Formula; Space group; System; Method; Compression modulus [GPa]; experiment
SnGe3S4; Pm; -; optB88-vdW; 25; -
Mg2AgBiO4; Pmc2_1; -; MACE-MPA-0 (machine-learned potential); 85; -
wurtzite GaAs; -; -; PET-OMat-S (machine-learned potential); 58; GaAs (zincblende, F-43m): bulk modulus 77 GPa
zincblende SiC; -; -; PBEsol; 221; bulk modulus 225 GPa (β (3C), 298 K, from elastic constants)
MgSiN2; P3m1; -; PBE+D3(BJ); 155; MgSiN2 (Pna21): bulk modulus 184 GPa (powder)
Li2InPTe; P4/mmm; -; PET-OMat-S (machine-learned potential); 39; -
Si4GeSn3; Cm; -; PET-OMat-S (machine-learned potential); 57; -
SrTiO3; Pm-3m; at the lattice parameters of SrZrO3; LDA; 82; unstrained SrTiO3 (tausonite, Pm-3m): bulk modulus 176 GPa (powder, isothermal, static compression)